Ga4Se3S (P3m1) by GW (G0W0 from PBE) → calculated E_g (direct) 1.851 eV
aluminum indium nitride (Al2InN3) (P-3m1, trigonal) by LDA → calculated E_g (direct) 2.950 eV
AgBiCl2Se (Cmcm, orthorhombic) by HSE06@PBE → calculated E_g (direct) 2.162 eV
PbCdTe2 (R-3m) by HSE (remark: doubtful: the gap is so narrow that the bands may be crossed or inverted) → calculated E_g (direct) 1.351 eV
ordered Ge0.75Si0.25 (P3m1, trigonal) by rSCAN → calculated E_g (direct) 0.412 eV
silver indium iodide (AgInI2) (I4/mcm, tetragonal), -1% biaxial strain in the (110) plane by LDA (VWN) → calculated E_g (direct) 0.658 eV
ordered SiAs0.5P0.5, sheet, -2% biaxial strain in its plane by GGA-PBE → calculated E_g (direct) 1.890 eV
Cd2GeO6Ti (R3, rhombohedral) by mBJ → calculated E_g (direct) 3.930 eV
scheelite-type calcium selenate, on the lattice of CaMoO4 by GGA-PBE → calculated E_g (direct) 3.210 eV
gallium aluminum arsenide (Ga5AlAs6) (P3m1, trigonal) by HSE06+D3(BJ) → calculated E_g (direct) 1.421 eV
Al2PAs (R3m), +3.6% biaxial strain in the (0001) plane, other dimensions held by PBE0 → calculated E_g (direct) 3.070 eV
ordered Sn0.25Ge0.75S (Pm, monoclinic), on the lattice of SnGe3Se4 by rev-vdW-DF2 → calculated E_g (direct) 1.316 eV [measured: Sn0.25Ge0.75S (Pnma): smallest direct gap = 1.43 eV (nanostructure, diffuse reflectance)]
AlB3P4 (Pmm2), at 1.5 GPa by LDA (remark: doubtful: the gap is so narrow that the bands may be crossed or inverted) → calculated E_g (direct) 0.510 eV
elpasolite cesium sodium lanthanum chloride (Fm-3m, cubic) by HSE03 → calculated E_g (direct) 6.267 eV
ordered GeS0.5Se0.5 (P2_1/m, monoclinic), +3.6% biaxial strain in the (001) plane by LDA → calculated E_g (direct) 0.836 eV [measured: unstrained GeS0.5Se0.5 (alloy, Pnma): smallest direct gap = 1.38 eV (polarised absorption and photoreflectance)]
GeMgO4Sn2 (Cm, monoclinic), at 0.5 GPa by MS2 → calculated E_g (direct) 1.184 eV
strontium zinc nitride (Sr2ZnN2) (I4/mmm, tetragonal), +2% biaxial strain in the (100) plane, other dimensions held by HSE06@PBE → calculated E_g (direct) 1.594 eV
sodium hexafluoroarsenate (Fm-3m, cubic) by r²SCANh → calculated E_g (direct) 6.974 eV
AsClTi (P3m1, trigonal), +2% biaxial strain in the (0001) plane by PBE+D3(BJ) → calculated E_g (direct) 0.946 eV
ordered In0.75Ga0.25P0.5As0.5 (Cm, monoclinic), +1% uniaxial strain along [010], other dimensions held by HSE06@PBE → calculated E_g (direct) 0.797 eV
ordered AlSe0.75S0.25 (P3m1, trigonal) by GW (G0W0 from PBE) → calculated E_g (direct) 3.364 eV
ordered Zn0.5Hg0.5S0.5Se0.5 (Pmm2, orthorhombic), -1.5% biaxial strain in the (001) plane by HSE → calculated E_g (direct) 1.050 eV
trigonal tellurium by r²SCAN → calculated E_g (direct) 0.512 eV [measured: band gap = 0.33 eV (hexagonal)]
LaBiAl2O6 (P4/nbm) by r²SCAN → calculated E_g (direct) 3.669 eV
BaSrTi2O6 (P4/mmm), +2.4% uniaxial strain along [100] by RPBE → calculated E_g (direct) 1.756 eV [measured: BaSrTi2O6 (alloy, Pm-3m): smallest direct gap = 3.96 eV (film, optical transmittance)]
delafossite copper aluminum oxide (R-3m, rhombohedral), +1.2% biaxial strain in the (0001) plane by GGA-PBE → calculated E_g (direct) 2.680 eV
CdH2O2 (Cm, monoclinic) by GGA-PBE → calculated E_g (direct) 1.746 eV
ordered AlSe0.5S0.5 (P-6m2, hexagonal), +0.75% biaxial strain in the (0001) plane by r²SCAN+D3(BJ) → calculated E_g (direct) 2.708 eV
As2O8Pb3 (C2, monoclinic), on the lattice of Pb3V2O8 by mBJ → calculated E_g (direct) 4.686 eV
Cd2HgMg2Te6Zn (C2, monoclinic), +1% biaxial strain in the (100) plane by B3LYP → calculated E_g (direct) 1.899 eV
zinc-blende aluminum arsenide, +1% biaxial strain in the (111) plane by HSE06@PBE → calculated E_g (direct) 2.340 eV [measured: unstrained AlAs (F-43m): smallest direct gap = 3.0 eV (300 K)]
BaAl2ZrO6 (I-42m) by WC → calculated E_g (direct) 2.987 eV